Simulation summary

HSE gives LaCoIn$_6$ in P4/mmm, #123 a volume per atom of 24.1 Å³ per atom. AM05 predicts that NiAs-type VS (P = 10 GPa) has a volume per atom of 12.1 Å³ per atom. When VS (P63/mmc) at ambient pressure is measured, the volume is 14.21 Å³/atom (diffraction). r2SCAN+D3(BJ) gives Zr8Rh in I4/mmm a volume per atom of 21.2 Å³ per atom. r²SCAN predicts that Ru$_7$Pb$_3$ in C2/m, #12 has a volume per atom of 16.4 Å³ per atom. HISS+SOC gives AuSi in P6$_3$/mmc, #194 a volume per atom of 17.5 Å³ per atom. GGA-PBEsol gives zircon-type LuVO4 in I41/amd (+0.5% uniaxial strain along [110]) a volume per atom of 12.7 Å³ per atom. When unstrained LuVO4 (I41/amd) is measured, the volume is 12.80 Å³/atom (298 K, diffraction). r²SCAN predicts that ordered Al$_{0.625}$Ga$_{0.375}$N in C222, #21 (-0.75% uniaxial deformation along [100]) has a volume per atom of 8.6 Å³ per atom. HSE gives Sc3AuGa3Ge2 in P-62m a volume per atom of 18.1 Å³ per atom. GGA-PBEsol predicts that ordered Zr$_3$Ga$_{0.5}$Al$_{0.5}$ in P-6m2, #187 has a volume per atom of 20.2 Å³ per atom. PET-OMat-S (machine-learned potential) gives Si$_7$Ge$_2$Sn$_5$ in R3m, #160 ((10-10)-plane biaxial strain: -2.4%) a volume per atom of 25.3 Å³ per atom. r²SCAN gives UCo$_4$Sn in F-43m, #216 a volume per atom of 13.6 Å³ per atom. HSE predicts that Cs$_2$NiRhS$_4$ in P2/c, #13 has a volume per atom of 22.2 Å³ per atom. PET-OMAD-S+D3(BJ) (machine-learned potential) predicts that Ca$_2$Al$_2$Te$_5$ in P-3m1, #164 ((0001)-plane biaxial strain: -0.8%) has a volume per atom of 30.1 Å³ per atom. SevenNet-0 (machine-learned potential) gives InGaMgO4 in R3m a volume per atom of 12.0 Å³ per atom. DFT-LDA gives Ti$_2$V$_3$Mo in R-3m, #166 a volume per atom of 14.5 Å³ per atom. r²SCAN gives Nb$_3$Sb$_2$ in R-3m, #166 (P = 1 GPa) a volume per atom of 21.2 Å³ per atom. LAK gives bcc Ta ((111)-plane biaxial strain: +1%) a volume per atom of 19.2 Å³ per atom. In the lab, unstrained Ta (Im-3m) shows a volume of 18.06 Å³/atom (diffraction). r²SCAN gives CaTiIrAl in P-42m, #111 a volume per atom of 17.0 Å³ per atom. CHGNet 0.3.0 (machine-learned potential) predicts that Zr$_2$PdSi$_2$ in Immm, #71 (P = 3 GPa) has a volume per atom of 16.8 Å³ per atom. r²SCAN gives Ta$_{12}$NiRh$_3$ in Fm-3, #202 a volume per atom of 16.8 Å³ per atom. r²SCAN gives L12 Ni$_3$Si ((110)-plane biaxial strain: +2%) a volume per atom of 10.7 Å³ per atom. GGA-PBEsol gives IrRhPt4Al8 in P2/m a volume per atom of 15.0 Å³ per atom. GGA-PBEsol gives ordered In$_{0.2}$Ga$_{0.2}$Al$_{0.6}$P in R3m, #160 a volume per atom of 21.3 Å³ per atom. rev-vdW-DF2 predicts that MoF$_6$ in P-31m, #162 (remark: doubtful: two programs disagree under rev-vdW-DF2) has a volume per atom of 14.9 Å³ per atom. Experiment gives MoF6 (Pnma) a volume of 14.21 Å³/atom (diffraction). SevenNet-0 (machine-learned potential) gives TaMo7 in P4/mmm (-1.6% uniaxial strain along [110]) a volume per atom of 16.1 Å³ per atom. r²SCAN predicts that Sc3Hf2TaIr6 in Cmmm has a volume per atom of 16.8 Å³ per atom. HSE gives Sc$_2$Ir$_3$PdSi$_4$ in P-4m2, #115 a volume per atom of 15.8 Å³ per atom. r²SCAN predicts that Cu$_8$GaGe$_2$ in Immm, #71 has a volume per atom of 12.9 Å³ per atom. DFT-LDA gives BaMg$_4$GeSi$_2$ in P4/mmm, #123 a volume per atom of 21.9 Å³ per atom. TPSS gives RbLiMoO4 in P63 a volume per atom of 18.9 Å³ per atom. SevenNet-l3i5 (machine-learned potential) predicts that ordered Cs$_{1.5}$Rb$_{0.5}$IrClBr$_5$ in Pmm2, #25 (P = 2 GPa) has a volume per atom of 31.1 Å³ per atom. GGA-PBEsol gives SrCu$_3$Al$_2$ in P6/mmm, #191 a volume per atom of 16.7 Å³ per atom.